formula	symmetry	system	functional	remark	result	lab value
gaseous HCS⁻	-	singlet, anion of: thioformyl radical	ωB97M-V//ωB97X-D3(BJ)	-	Eel(S = 1) − Eel(S = 0) 0.49 eV	-
CoSi2	Fm-3m	Cu on Co's site	PBEsol + defect scattering theory	not checked against measurements	specific residual resistivity (dilute limit) 1.59 μΩ cm per at.%	-
low-density amorphous InGaZnO₄ (4.75 g/cm³) with one O atom replaced by N	-	O site with d(O–Ga) = 1.84 Å and d(O–In) = 2.04, 2.11 Å in the defect-free cell	r²SCAN	a learned potential made the glass; not checked against measurements, and a related check on crystals missed; the RPA puts such levels lower in energy; one site in one model	(+/−) level's depth below the conduction band minimum 0.95 eV	-
O interstitial in amorphous In-Zn-O (In:Zn = 1:2)	-	at a site where it rests at charge 0 as a peroxide ion, with O bonded to Zn at 2.00 Å, Zn at 2.07 Å, In at 2.24 Å, and O bonded to In at 2.19 Å, In at 2.51 Å, Fermi level at the conduction band minimum, against ½O2	r²SCAN	a learned potential made the glass; not checked against measurements, and a related check on crystals missed; one site in one model	energy required to form the defect in charge state 0 0.43 eV; energy required to form the defect in charge state -2 -0.70 eV	-
dissociation step *Al(CH₃)₃ → *Al(CH₃)₂ + *CH₃ on the (110) facet of NiAl terminated by both Al and Ni	-	-	optB88-vdW//rev-vdW-DF2	this method puts whole depositions too far uphill	reaction energy relative to isolated adsorbed species, without coadsorbate interactions 0.00 eV	-
polar orthorhombic (Pca21) Hf0.5Zr0.5O2 with La on 12.5% of the cation sites, Ti on 6.25% of the cation sites and compensating vacancies on 3.12% of the O sites	-	stress-free, one quasi-random Hf13Zr13La4Ti2O62 cell, lowest unconstrained path found for polarization reversal in 32 formula units	LDA	not checked against measurements	ferroelectric switching energy barrier 33.7 meV per formula unit	-
amorphous Si3N4 with 4.3 NH2 and 4.3 NH per nm²	-	reaction APTES → SiC9H23NO3* (in which the surface's N-Si bond parts; APTES = (3-aminopropyl)triethoxysilane), 1.16 nm² cell, gas at 10 Pa	transition-state theory on optB88-vdW//r2SCAN+rVV10	r2SCAN+rVV10 missed its lab check on sticking probabilities; crowded by its periodic images; its edge-sharing tetrahedra may be unusually reactive; one patch of a glass that a learned potential made; the slab has a lower form; with estimated vibrations	kB T² d ln k/dT for the reaction from the adsorbed state at 250 °C 1.54 eV; base-10 logarithm of the unimolecular rate constant from the adsorbed state in s⁻¹ at 250 °C -0.3; log10 of the forward turnover frequency in s⁻¹ at 250 °C, neglecting the reverse reaction -3.0	-
chlorinated m-HfO₂(1̄11) with 9.2 Cl/nm²	-	reaction Hf(SCH3)* + 3 Cl* → Hf vacancy + HfCl3(SCH3)(g) at a top Hf atom (originally bonded to 4 O and 3 Cl), in-plane supercell area: 1.31 nm2	HSE06-D3(BJ)//r2SCAN+rVV10	not checked against measurements; includes the strain of a crowded layer; may include a rearrangement of the surface	E_des(etch product) 2.46 eV	-
Ge interstitial in hydrogenated amorphous silicon nitride (a-SiN:H, 20 at.% H)	-	total cell charge +1, mean over cells of the lowest-energy site	r²SCAN	this method missed its lab check; the glass is a bond-switching model; the guest binds to a flaw of the glass in some cells	nearest-neighbor distance of Ge 1.93 Å	-
dissociation of adsorbed SiCl₂F into SiCl₂* and F* on Si-terminated t-WSi₂(112) (tetragonal)	-	-	r2SCAN+rVV10//rev-vdW-DF2	the same calculation in rev-vdW-DF2 missed its lab check	transition-state energy relative to the adsorbed reactant 0.96 eV	-
clean Ru(0001)	-	F atom (bonded to Ta; F-Ta 1.88 Å) of intact adsorbed TaF5, adsorbed at an areal density of 0.99/nm²	r2SCAN on r2SCAN+rVV10 geometries	-	ground-state q_Bader(F) -0.61 e	-
twofold-coordinated O with a dangling bond (bonded to two Hf) near the a-HfO₂/monolayer-MoS₂ interface	-	at a depth of 1.2 Å in amorphous HfO₂ from interface 1	HSE06+D3(BJ)	one site in one model	net spin magnetic moment in charge state +1 0.00 μ_B; d(O–O), shortest bond of the O atom, q = +1 1.464 Å; IAO atomic charge of O for the defect in charge state +1 -0.43 e	-
an O vacancy near the interface of amorphous HfO2 on amorphous In3GaZn2O8	-	3.9 Å into the amorphous In3GaZn2O8 from interface 2, at a site bonded to 4 In	HSE06	one site in one model; the defect moves or rebonds away from this site	net spin magnetic moment in charge state +2 0.00 μ_B; minimum In–In distance across the vacancy (q = +2) 3.27 Å	-
polar orthorhombic Hf₀.₅Zr₀.₅O₂ with both Ge substitution (3.12% of cation sites) and uncompensated O-site vacancies (3.12% of O sites)	-	unstressed, one Zr₁₆Hf₁₅GeO₆₂ SQS, uniform polarization inversion, polar → tetragonal → reversed polar	LDA	not checked against measurements	ferroelectric switching energy barrier 41.0 meV per formula unit; energy difference between the reversed and initial states at fixed dopant positions 25.7 meV per formula unit; spontaneous polarisation along c, taken as half the switched charge 51.4 μC cm⁻²	-
clean Cu(111)	-	reaction Hf(OtBu)4 → C16H35HfO4* + H* (by C-H scission; Hf(OtBu)4 = tetrakis(tert-butoxo)hafnium) at a full inhibitor layer of 3-hexyne (bound by hexyne → C6H9* + ½ H2; 2.7 per nm²), less one molecule per cell,, A = 1.48 nm², P = 10 Pa	transition-state theory on optB88-vdW//r2SCAN+rVV10	not checked against measurements; assumes that the H is carried off; the inhibitors move aside, over an unknown barrier; with estimated vibrations	base-10 logarithm of the per-site net rate in s⁻¹ at 150 °C, assuming no competing reactions -11.4; base-10 logarithm of the per-site net rate in s⁻¹ at 250 °C, assuming no competing reactions -10.3; base-10 logarithm of the per-site net rate in s⁻¹ at 350 °C, assuming no competing reactions -9.5	-
PtSbSe	P2₁3	r2SCAN-relaxed structure	r2SCAN + spin-orbit coupling	-	Sharvin conductance per unit area through the (001) plane 0.343 ×10¹⁵ S/m²; Sharvin conductance per unit area through the (110) plane 0.330 ×10¹⁵ S/m²; Sharvin conductance per unit area through the (111) plane 0.335 ×10¹⁵ S/m²	-
F atom adsorbed on the W(110) surface	-	-	r2SCAN+rVV10//rev-vdW-DF2	the same calculation in rev-vdW-DF2 missed its lab check on binding energies	ΔG_ads (harmonic approximation, 200 °C, 10 Pa) -4.00 eV; ΔG_ads (harmonic approximation, 300 °C, 10 Pa) -3.79 eV; ΔG_ads (harmonic approximation, 400 °C, 10 Pa) -3.59 eV	-
HCl on the Si(100)-(2×1):Br surface, one Br on every dimer atom	-	molecularly adsorbed at 0.85 per nm²	ωB97M-V//r2SCAN+rVV10	not checked against measurements	adsorption energy, negative when adsorption is favourable -0.19 eV	-
P21/c HfO₂ with 6.25% of the cations replaced by Ce	-	coherent with the (111) plane of the polar phase at +1% biaxial strain, in its own most stable orientation, one SQS supercell (Hf₃₀Ce₂O₆₄)	PBEsol	not checked against measurements; the monoclinic phase is strongly distorted	minimum pseudocubic lattice parameter 5.078 Å; intermediate pseudo-cubic cell parameter 5.195 Å; longest edge of the pseudocubic cell 5.434 Å	-
reaction Rh(acac)(CO)2* + O* → Rh(acac)(CO)* + CO2* on Rh(111)	-	acac: acetylacetonate	RPBE//rev-vdW-DF2	this method puts whole depositions too far uphill	reaction energy relative to isolated adsorbed species, without coadsorbate interactions 0.21 eV	-
NH₂/NH₃-terminated AlN(0001), with NH₂ on 3/4 and NH₃ on 1/4 of the topmost Al atoms	-	MoO2Cl2 adsorbed, 1.00 nm² periodic slab model	ωB97M-V//r2SCAN+rVV10	not checked against measurements; includes a surface proton's move; the polar slab has an unscreened field	molecular E_ads, negative for exothermic adsorption -0.66 eV	-
PdLi₂	P6/mmm	-	PBEsol	the lattice has imaginary phonons at 295 K in one or more functionals	a-axis lattice constant 4.1987 Å; c-axis length 2.6661 Å	a = 4.227, c = 2.732 Å (diffraction)
gas-phase abstraction Ru(PhEt)(chd) + CH3 → Ru(cyclo[C(CHCH3)CHCHCHCHCH])(chd) + CH4	-	PhEt: ethylbenzene, chd: 1,3-cyclohexadiene	transition-state theory with Eckart tunneling on PBE0-D3(BJ)//ωB97X-D3(BJ)	not checked against measurements	log₁₀[k∞(100 °C)/(cm³ molec⁻¹ s⁻¹)] -16.4; log₁₀[k∞(200 °C)/(cm³ molec⁻¹ s⁻¹)] -15.8; log₁₀[k∞(300 °C)/(cm³ molec⁻¹ s⁻¹)] -15.4; log₁₀[k∞(400 °C)/(cm³ molec⁻¹ s⁻¹)] -15.0	-
an O vacancy near the interface of HfO2 on Si(001)	-	0.3 Å into the amorphous HfO2 from interface 1, the upper (001) face of Si against HfO2, total charge +1, reaction: H in the O vacancy → the vacancy + H on a nearby anion	HISS	one path at one site in one model; not checked against measurements	barrier for the forward reaction 2.30 eV; energy of the transition state relative to the final state 2.39 eV; reaction energy, ΔE -0.09 eV	-
clean Re(0001)	-	surface Re atom (bonded to 9 Re; level with the surface's top heavy atom; one of 16 alike)	r2SCAN on r2SCAN+rVV10 geometries	-	ground-state q_Bader(Re) -0.07 e; Bader charge on Re in the core-hole state, including the charge of the hole -0.53 e	-
Ni₁₁Zr₉	I4/m	r2SCAN-relaxed structure	PBEsol + Boltzmann transport with a constant mean free path	not checked against measurements	orbital MR (B ⊥ I, Bλ = 100 T nm, three-axis average) 5.2 %; orbital MR (B ⊥ I, Bλ = 1000 T nm, three-axis average) 120 %; orbital LMR at B × MFP = 100 T nm (mean of three axes) 2.8 %; orbital LMR at B × MFP = 1000 T nm (mean of three axes) 37 %	-
gas-phase reaction SiCl(CH3)3 + SiH3NHSiH3 → Si(CH3)3(N(SiH3)2) + HCl	-	second reactant: a molecular model of an imide bridge; surface modeled: silicon nitride	ωB97X-D3(BJ)	-	new Si–N bond length in the first product 1.75 Å; first-product Mayer bond order for the newly created Si–N bond 0.99; reaction-centre Si charge in the first product by Hirshfeld partitioning 0.43 e; H-Cl bond length in the second product (bond formed by the reaction) 1.28 Å; MBO of the newly formed H–Cl bond in product 2 0.99	-
yttrium aluminum garnet (YAG)	-	Zn at an interstitial site (Znᵢ)	DD-RSH-CAM	a lower state may be missing; a charge may not be stable; this method missed its lab check on levels	zero-phonon line for hole capture in charge state +1 6.75 eV; reorganisation energy λ for hole capture by a centre of charge +1 1.76 eV; average phonon energy ⟨ħω⟩ for hole trapping at a defect of charge +1 70 meV; lower limit on the Huang–Rhys factor for hole capture by a center of charge +1 25.0; classical barrier for nonradiative hole capture in charge state +1 3.54 eV; peak emission energy Eem for hole capture at charge +1 (if radiative) 4.99 eV	-
N on O's site in amorphous Ga-Zn oxide (Ga:Zn = 5:1)	-	at an O site originally bonded to Ga at 1.85 Å, Ga at 1.85 Å, Ga at 1.89 Å	DD-PBE0	a learned potential made the glass; not checked against measurements, and a related check on crystals missed; a single hole may be bound too weakly; one site in one model	(+/0) level's depth below the conduction band minimum 1.19 eV; (0/−) level's depth below the conduction band minimum 2.31 eV; (+/0) level relative to the valence band maximum 3.62 eV; (0/−) level relative to the valence band maximum 2.50 eV	-
formation of 2 carbon adatoms from surface-bound C2 on the Al-terminated (100) facet of RuAl	-	-	r2SCAN+rVV10//rev-vdW-DF2	not checked against measurements	reaction energy relative to isolated adsorbed species, without coadsorbate interactions 1.49 eV	-
SiCl₂CH₃* ⟶ CH₃* + SiCl₂* dissociation on the mixed Ru/Si-terminated (110) facet of RuSi (CsCl type)	-	-	harmonic transition-state theory on optB88-vdW//rev-vdW-DF2	the same calculation in rev-vdW-DF2 missed its lab check on barriers	log10(k1/s⁻¹), forward step, T = 200 °C -0.4; log10(k1/s⁻¹), forward step, T = 300 °C 1.8; log10(k1/s⁻¹), forward step, T = 400 °C 3.4; log10 of the reverse rate constant in s⁻¹ at 300 °C, per site at unit coverages 8.1	-
w-AlN:Yb with Yb at 8.33% of cation sites	-	no applied stress, one SQS realization with cell contents Al₄₄Yb₄N₄₈, uniformly poled (one domain)	HSE06	not checked against measurements	piezoelectric coefficient e33 1.74 C m⁻²; piezoelectric coefficient e31 -0.66 C m⁻²; piezoelectric coefficient e15 -0.32 C m⁻²; piezoelectric modulus e31,f of a laterally clamped film -1.29 C m⁻²	-